{"compound": "zircon-type YAsO4", "space_group": "I41/amd", "system": "(110) surface, 7.5 Å film", "method": "PBEsol", "electron affinity [eV]": 4.13}
{"compound": "rock-salt lanthanum arsenide", "system": "neutral vacancy on the lanthanum sublattice (V_La), 54-atom cell, As-rich", "method": "PBEsol", "formation energy [eV]": 3.80}
{"compound": "fcc gallium", "method": "PBE", "volume [Å³/atom]": 19.0, "lab value": "Ga (Cmcm): volume = 18.68 Å³/atom (257 K, diffraction)"}
{"compound": "V2RhCoGe2(1 0 0) surface", "space_group": "Pmn21, No. 31", "system": "5.6 Å film", "method": "PBEsol", "mean distance to the nearest neighbour [Å]": 2.353, "distance between the film's outermost nuclei [Å]": 4.937, "shortest distance between two atoms [Å]": 2.249}
{"compound": "SnGe", "space_group": "R-3m, No. 166", "method": "AM05", "formation energy [eV/atom]": 0.02}
{"compound": "ScInSi2O7", "space_group": "C2, No. 5", "system": "indium-site zinc (Zn_In), 1 in 4", "method": "r2SCAN", "net spin moment of the cell [μB]": 1, "largest spin moment on one atom [μB]": 0.134}
{"compound": "In8Te3Se3S2", "space_group": "P3m1, No. 156", "method": "LDA", "remark": "doubtful: it includes the strain energy of another functional's geometry", "formation energy [eV/atom]": -0.43}
{"compound": "rock-salt tin arsenide", "method": "PBEsol", "volume [Å³/atom]": 23.4}